Simulation summary

Within r²SCAN, rhombohedral Al2NP [R-3m] is found to have a DOS near E_F (about ±0.2 eV) of 0.181 states/eV per atom and an average v_F of 8.370 10⁵ m/s.
tetragonal Hg5Se4Te [I-4m2] was studied in PBEsol+D3, where its ΔE_f equals -0.17 eV atom⁻¹.
Within GGA-PBEsol, the (010) face of M'-yttrium orthotantalate [P2/c] (16.3 Å film) is found to have an E_vac − E_VBM of 7.63 eV.
Within GGA-PBEsol, the (100) surface of Fe2AlB2 [Cmmm] (5.8 Å film) is found to have a surface energy γ of 3.29 J/m2.
The (101) face of tetragonal diplatinum silicide (Pt2Si) [I4/mmm] (16.4 Å film) was studied in GGA-PBEsol, where its DOS near E_F (about ±0.2 eV) equals 0.292 states/eV per atom.
Within DFT-LDA, the neutral point defect V_Te (next to 3 Nb) in hexagonal NbWTe4 [P-6m2] (24-atom cell, from the pure elements) (remark: doubtful: it includes the strain energy of another functional's geometry) is found to have a defect formation energy of 2.21 eV.
The (110) face of zinc blende SiGe (7.9 Å film, hydrogen-capped) was studied in GGA-PBE, where its nucleus-to-nucleus film thickness excluding hydrogen atoms equals 5.883 Å and its shortest distance between non-H atoms equals 2.410 Å.
Within GGA-PBE, the (110) face of rock salt zirconium(IV) carbide (5.0 Å film) is found to have a surface energy γ of 3.33 J/m2. Measurements on ZrC (Fm-3m) find a mean surface energy of 0.9 J/m².
A sheet of WMoS2Se2 [Cm] (1 layer) was studied in PBE+D3(BJ), where its hole eff. mass (directional harmonic avg.) equals 0.547 m₀.
Within r²SCAN, Zr2RuC [P63/mmc] is found to have an a-axis lattice constant of 3.255 Å and a cell length c of 13.62 Å.
orthorhombic Ba3SrBiSb [Imm2] was studied in DFT-LDA, where its atomic volume equals 39.6 Å3/atom.
Within GGA-PBE, tetragonal Ni3Fe [I4/mmm] is found to have a net magnetic moment μ of 1.16 μB per atom. As measured, Ni3Fe (Cu3Au type, Pm-3m) has a saturation moment per atom of 1.2 μB (0 K, ordered state).
Within GGA-PBEsol, a film with its surfaces parallel to the (0001) planes of Mg3Sn (about 10 Å thick, with Ag for the outermost Mg) is found to have a mean NN distance of 2.873 Å, a thickness excluding van der Waals radii of 7.510 Å and a distance from a substituent to the closest unsubstituted atom of the slab of 2.830 Å.
Within GGA-PBEsol, Ta2AsP [P-6m2] is found to have a DOS near E_F (about ±0.2 eV) of 0.158 states/eV per atom, an average v_F of 3.227 10⁵ m/s, a Hill-averaged shear modulus G_H of 125.7 GPa, a Hill-averaged Young's modulus of 312.1 GPa, a c11 of 288.3 GPa and a c12 of 114.7 GPa.
A sheet of 2H-SnS2 [P-3m1] (5 layers) was studied in PBE+D3, where its cleavage energy equals 0.34 J/m2.
Within HSE, corundum-type indium sesquioxide [R-3c] is found to have a computed VBM–CBM gap of 2.77 eV. As measured, it has an optical gap of 3.08 eV (rhombohedral (corundum-type), from the matched diffraction card and hexagonal indexing, powder, UV-visible absorption).